When BiFeI (Pmn21, #31) is calculated with PET-OMat-S (machine-learned potential), the shear modulus (Hill average) is 36.91 GPa and the Young's modulus (Hill average) is 93.23 GPa. When Ga8PN5As2 (Imm2, #44) is calculated with MACE-MPA-0 (machine-learned potential), the shear modulus (Hill average) is 31.32 GPa, the Young's modulus (Hill average) is 82.32 GPa, the highest zone-centre vibration of the computed cell is 393.3 cm⁻¹ and the energy of mixing from Ga4P3As and Ga4N3As in the Amm2 structure is 56.21 meV/atom. When Hf3S5Se (Cm) is calculated with SevenNet-0+D3(BJ) (machine-learned potential), the shear modulus (Hill average) is 25.25 GPa, the Young's modulus (Hill average) is 63.68 GPa and the Poisson's ratio (Hill average) is 0.261. We ran PET-MAD-S 1.6 (machine-learned potential) on Ga4InSc3N8 (P1, #1) and found that its shear modulus (Hill average) is 64.57 GPa, its Young's modulus (Hill average) is 170.3 GPa, its highest zone-centre vibration of the computed cell is 663.9 cm⁻¹, its energy of mixing from InGaN2 and ScGaN2 in the Cm structure is 13.06 meV/atom, its Poisson's ratio (Hill average) is 0.319 and its longitudinal speed of sound in a polycrystal is 6.879 km/s. We ran MACE-MPA-0 (machine-learned potential) on Fe2CaPAs (I4mm, #107) and found that its shear modulus (Hill average) is 62.47 GPa, its Young's modulus (Hill average) is 154.6 GPa, its elastic constant C11 is 217.9 GPa, its elastic constant C12 is 61.60 GPa, its elastic constant C13 is 64.09 GPa and its elastic constant C33 is 110.9 GPa. When AlGaSe3 (Cc, #9) is calculated with PET-OMat-S (machine-learned potential), the shear modulus (Hill average) is 13.48 GPa, the Young's modulus (Hill average) is 33.66 GPa, the Poisson's ratio (Hill average) is 0.249, the longitudinal speed of sound in a polycrystal is 3.089 km/s, the transverse speed of sound in a polycrystal is 1.786 km/s and the elastic Debye temperature is 198.7 K. When YScAl4N6 (Pm) is calculated with PET-MAD-S 1.6 (machine-learned potential), the shear modulus (Hill average) is 96.08 GPa, the Young's modulus (Hill average) is 234.5 GPa, the highest zone-centre vibration of the computed cell is 806.8 cm⁻¹, the energy of mixing from YSc5N6 and YAl5N6 in the P2/m structure is 78.76 meV/atom, the Poisson's ratio (Hill average) is 0.220 and the longitudinal speed of sound in a polycrystal is 7.897 km/s. When Ag4Na4Se2TeS (I4mm, #107) is calculated with PET-OMAD-S (machine-learned potential), the shear modulus (Hill average) is 15.58 GPa, the Young's modulus (Hill average) is 40.99 GPa, the highest zone-centre vibration of the computed cell is 196.1 cm⁻¹ and the energy of mixing from Na2Ag2SeTe and Na2Ag2SeS in the P4mm structure is 7.042 meV/atom. When AlGa2In2As5 (Imm2, #44) is calculated with PET-OMAD-S (machine-learned potential), the shear modulus (Hill average) is 29.58 GPa and the Young's modulus (Hill average) is 76.17 GPa. We ran Stillinger-Weber (force field) on Zn5S4Se (Cm, #8) and found that its shear modulus (Hill average) is 28.60 GPa, its Young's modulus (Hill average) is 76.88 GPa, its Poisson's ratio (Hill average) is 0.344, its longitudinal speed of sound in a polycrystal is 5.274 km/s, its transverse speed of sound in a polycrystal is 2.572 km/s and its elastic Debye temperature is 314.3 K. We ran SevenNet-l3i5 (machine-learned potential) on SnSi5C3Ge3 (P3m1, #156) and found that its shear modulus (Hill average) is 33.97 GPa, its Young's modulus (Hill average) is 91.69 GPa, its elastic constant C11 is 136.2 GPa, its elastic constant C12 is 64.27 GPa, its elastic constant C13 is 86.95 GPa and its elastic constant C33 is 190.4 GPa. We ran DFT (PBE) on Al2Ga2As3Sb (R3m, #160) and found that its shear modulus (Hill average) is 29.21 GPa, its Young's modulus (Hill average) is 74.94 GPa, its elastic constant C11 is 96.04 GPa, its elastic constant C12 is 46.24 GPa, its elastic constant C13 is 28.18 GPa and its elastic constant C33 is 120.7 GPa. When SnTiSe4O12 (P-1, #2) is calculated with SevenNet-0 (machine-learned potential), the shear modulus (Hill average) is 15.16 GPa, the Young's modulus (Hill average) is 38.80 GPa, the highest zone-centre vibration of the computed cell is 851.7 cm⁻¹ and the energy of mixing from SnSe2O6 and TiSe2O6 in the P21/c structure is -0.487 meV/atom. When SnCuAg2 (Pmn21, #31) is calculated with MACE-MPA-0 (machine-learned potential), the shear modulus (Hill average) is 17.67 GPa and the Young's modulus (Hill average) is 49.11 GPa. We ran optB88-vdW on Pb3CdSe4 (Pm-3m, #221) and found that its shear modulus (Hill average) is 25.32 GPa, its Young's modulus (Hill average) is 64.41 GPa, its Poisson's ratio (Hill average) is 0.272, its longitudinal speed of sound in a polycrystal is 3.301 km/s, its transverse speed of sound in a polycrystal is 1.849 km/s and its elastic Debye temperature is 198.5 K. When Sn3SbAs2 (Immm, #71) is calculated with PET-OMAD-S (machine-learned potential), the shear modulus (Hill average) is 26.49 GPa, the Young's modulus (Hill average) is 69.38 GPa, the highest zone-centre vibration of the computed cell is 156.6 cm⁻¹, the Poisson's ratio (Hill average) is 0.309, the longitudinal speed of sound in a polycrystal is 3.711 km/s and the transverse speed of sound in a polycrystal is 1.949 km/s. When In4AsN3 (P-43m, #215) is calculated with r²SCAN+rVV10, the shear modulus (Hill average) is 39.41 GPa, the Young's modulus (Hill average) is 105.6 GPa, the elastic constant C11 is 142.8 GPa, the elastic constant C12 is 93.10 GPa, the elastic constant C44 is 53.70 GPa and the Poisson's ratio (Hill average) is 0.340. We ran DFT (PBE) on Y2CN3Br (Cmmm, #65) and found that its shear modulus (Hill average) is 29.02 GPa and its Young's modulus (Hill average) is 78.12 GPa. When In2PSb (R3m, #160) is calculated with MACE-MPA-0 (machine-learned potential), the shear modulus (Hill average) is 18.27 GPa, the Young's modulus (Hill average) is 48.64 GPa, the elastic constant C11 is 80.55 GPa, the elastic constant C12 is 36.45 GPa, the elastic constant C13 is 30.99 GPa and the elastic constant C33 is 74.43 GPa. We ran DFT (PBE) on Sn2SiGe (Imm2, #44) (remark: doubtful) and found that its shear modulus (Hill average) is 31.72 GPa, its Young's modulus (Hill average) is 77.95 GPa, its Poisson's ratio (Hill average) is 0.229, its Vickers hardness (empirical estimate) is 4.789 GPa, its longitudinal speed of sound in a polycrystal is 4.332 km/s and its transverse speed of sound in a polycrystal is 2.569 km/s. We ran PET-OMat-S (machine-learned potential) on Hg2Cd4Se5S (P3m1, #156) and found that its shear modulus (Hill average) is 15.34 GPa, its Young's modulus (Hill average) is 41.28 GPa, its elastic constant C11 is 70.05 GPa, its elastic constant C12 is 34.19 GPa, its elastic constant C13 is 29.44 GPa and its elastic constant C33 is 74.12 GPa. When Zn4Be2Hg3Cd3S12 (Cm, #8) is calculated with PET-OMat-S+D3(BJ) (machine-learned potential), the shear modulus (Hill average) is 22.58 GPa, the Young's modulus (Hill average) is 60.80 GPa, the highest zone-centre vibration of the computed cell is 533.8 cm⁻¹, the energy of mixing from CdHgZn2S4 and CdHgBe2S4 in the P3m1 structure is -4.326 meV/atom, the Poisson's ratio (Hill average) is 0.346 and the longitudinal speed of sound in a polycrystal is 4.284 km/s. When GaY3O6 (R3, #146) is calculated with DFT (PBE), the shear modulus (Hill average) is 57.77 GPa, the Young's modulus (Hill average) is 152.4 GPa, the highest zone-centre vibration of the computed cell is 584.8 cm⁻¹, the energy of mixing from Y2O3 and Ga2O3 in the R-3c structure is 54.22 meV/atom, the Poisson's ratio (Hill average) is 0.319 and the longitudinal speed of sound in a polycrystal is 6.368 km/s. We ran PET-OMat-S (machine-learned potential) on TaNb5W6 (Cm) and found that its shear modulus (Hill average) is 65.27 GPa, its Young's modulus (Hill average) is 178.7 GPa, its highest zone-centre vibration of the computed cell is 251.6 cm⁻¹ and its energy of mixing from NbW and TaW in the Amm2 structure is 0.035 meV/atom. When Ca2Cs2Br5Cl (I4/mmm, #139) is calculated with PET-OMat-S+D3(BJ) (machine-learned potential), the shear modulus (Hill average) is 12.61 GPa, the Young's modulus (Hill average) is 31.80 GPa, the highest zone-centre vibration of the computed cell is 253.4 cm⁻¹, the Poisson's ratio (Hill average) is 0.261, the longitudinal speed of sound in a polycrystal is 3.285 km/s and the transverse speed of sound in a polycrystal is 1.867 km/s. We ran MACE-MPA-0 (machine-learned potential) on Si7Ge (P-43m, #215) and found that its shear modulus (Hill average) is 47.52 GPa, its Young's modulus (Hill average) is 119.8 GPa, its energy of mixing from Ge and Si in the Fd-3m structure is 7.311 meV/atom, its Poisson's ratio (Hill average) is 0.261, its Vickers hardness (empirical estimate) is 7.175 GPa and its longitudinal speed of sound in a polycrystal is 7.387 km/s. When In4AsP3 (P-43m) is calculated with GFN1-xTB (tight binding), the shear modulus (Hill average) is 22.73 GPa, the Young's modulus (Hill average) is 60.90 GPa, the elastic constant C11 is 83.95 GPa, the elastic constant C12 is 53.10 GPa, the elastic constant C44 is 29.47 GPa and the Poisson's ratio (Hill average) is 0.340. When ZnCdMgO3 (P3m1, #156) is calculated with MACE-MPA-0 (machine-learned potential), the shear modulus (Hill average) is 31.10 GPa, the Young's modulus (Hill average) is 84.79 GPa, the elastic constant C11 is 153.0 GPa, the elastic constant C12 is 72.85 GPa, the elastic constant C13 is 71.69 GPa and the elastic constant C33 is 196.2 GPa. When ScTh3 (Pm-3m, #221) is calculated with DFT (r2SCAN), the shear modulus (Hill average) is 31.17 GPa, the Young's modulus (Hill average) is 78.11 GPa, the Poisson's ratio (Hill average) is 0.253, the longitudinal speed of sound in a polycrystal is 3.067 km/s, the transverse speed of sound in a polycrystal is 1.764 km/s and the elastic Debye temperature is 186.2 K. When CuInSe2 (P3m1) is calculated with DFT (PBEsol) (remark: doubtful), the shear modulus (Hill average) is 17.16 GPa, the Young's modulus (Hill average) is 47.09 GPa, the elastic constant C11 is 87.80 GPa, the elastic constant C12 is 56.76 GPa, the elastic constant C13 is 37.74 GPa and the elastic constant C33 is 111.0 GPa. In the lab, CuInSe2 (I-42d) shows a shear modulus of 21.81 GPa (polycrystal, 295 K, from pulse-echo speeds of sound). In the lab, CuInSe2 (chalcopyrite, I-42d) shows a Young's modulus of 68.8 GPa (ultrasound). When cubic gallium arsenide is calculated with DFT (PBEsol), the shear modulus (Hill average) is 42.90 GPa, the Young's modulus (Hill average) is 106.7 GPa, the elastic constant C11 is 108.8 GPa, the elastic constant C12 is 49.30 GPa, the elastic constant C44 is 54.80 GPa and the Poisson's ratio (Hill average) is 0.243. Experimentally, it has a shear modulus of 46.6 GPa, a Young's modulus of 120 GPa (zincblende), a C11 of 118.8 GPa (single crystal, 300 K), a C12 of 53.8 GPa (zinc blende, 300 K), a C44 of 59.5 GPa (cubic) and a Poisson's ratio of 0.24. We ran SevenNet-l3i5 (machine-learned potential) on PdCoFe2 (P4/mmm, #123) (remark: doubtful: it relaxed to a cell whose proportions differ from the given one's by over 8%) and found that its shear modulus (Hill average) is 60.26 GPa, its Young's modulus (Hill average) is 159.2 GPa, its elastic constant C11 is 263.8 GPa, its elastic constant C12 is 36.44 GPa, its elastic constant C13 is 133.9 GPa and its elastic constant C33 is 203.2 GPa.